Computed values

rhombohedral Lu<sub>2</sub>GeSe (R-3m, no. 166) by r²SCAN -> average volume per atom 23.3 Å3/atom
tetragonal NbIr (P4/mmm, no. 123), (100) biaxial strain, ε = -0.8% by LDA -> D(E) averaged from about 0.2 eV below to about 0.2 eV above E<sub>F</sub> 0.804 states/eV per atom, mean Fermi velocity ⟨v<sub>F</sub>⟩ 6.216 10⁵ m/s
tetragonal SrSc<sub>2</sub>S<sub>4</sub> (I422, no. 97) by PET-MAD-S 1.6 (machine-learned potential) (remark: without LO-TO splitting) -> highest optical phonon frequency at Γ 399 cm^-1
fct CoPt, parallel spins by PBEsol+SOC -> net magnetic moment μ 1.07 μB per atom [experimental value: CoPt (P4/mmm): net moment 1.2 μB/atom]
rhombohedral FeTeBr (R3m, no. 160) by r²SCAN+rVV10 (remark: not the ground state; doubtful: it relaxed to a cell whose proportions differ from the given one's by over 8%) -> highest spin moment of any atom 3.432 μ_B
YPd6Sb (P4/mmm), -1.2% uniaxial strain along [001] by PET-MAD-S 1.6 (machine-learned potential) -> average volume per atom 16.7 Å3/atom
monoclinic PbSn<sub>4</sub>HgSe<sub>6</sub> (P2/m, no. 10) by LDA -> D(E) averaged from about 0.4 eV below to about 0.4 eV above E<sub>F</sub> 0.265 states/eV per atom
orthorhombic Sr<sub>2</sub>InBi<sub>5</sub> (Cmmm, no. 65) by PET-MAD-S 1.6 (machine-learned potential) -> isotropic shear modulus μ (Hill approximation) 10.56 GPa, Young's modulus E in the Hill approximation 29.22 GPa, relative energy E<sub>rel</sub> (reference: I4/mmm structure) 3.82 meV atom⁻¹, Poisson's ratio (Voigt–Reuss–Hill average) 0.384, polycrystalline P-wave velocity 2.530 km s⁻¹, aggregate shear-wave velocity V<sub>S</sub> 1.098 km s⁻¹
CH3Cl (P21/c), at 4 GPa by rev-vdW-DF2 -> average volume per atom 9.6 Å3/atom
rhombohedral SO<sub>3</sub> (R-3c, no. 167) by r²SCAN -> volumetric mass density 4.322 g/cm^3, mean nearest-neighbour distance 1.671 Å, lattice constant a 4.336 Å, c-axis lattice parameter 11.33 Å, mean S-site bond distance (CN = 6) 1.671 Å [experimental value: SO3 (γ, Pna21): density 2.29 g/cm³]
monoclinic ScLaSe<sub>3</sub> (P2<sub>1</sub>/m, no. 11) by r²SCAN (remark: without LO-TO splitting) -> highest optical phonon frequency at Γ 303 cm^-1
Sc2SiSe (R-3m), on the lattice of Sc2SiS by SCAN+rVV10 -> D(E) averaged from about 0.2 eV below to about 0.2 eV above E<sub>F</sub> 0.220 states/eV per atom, mean Fermi velocity ⟨v<sub>F</sub>⟩ 5.552 10⁵ m/s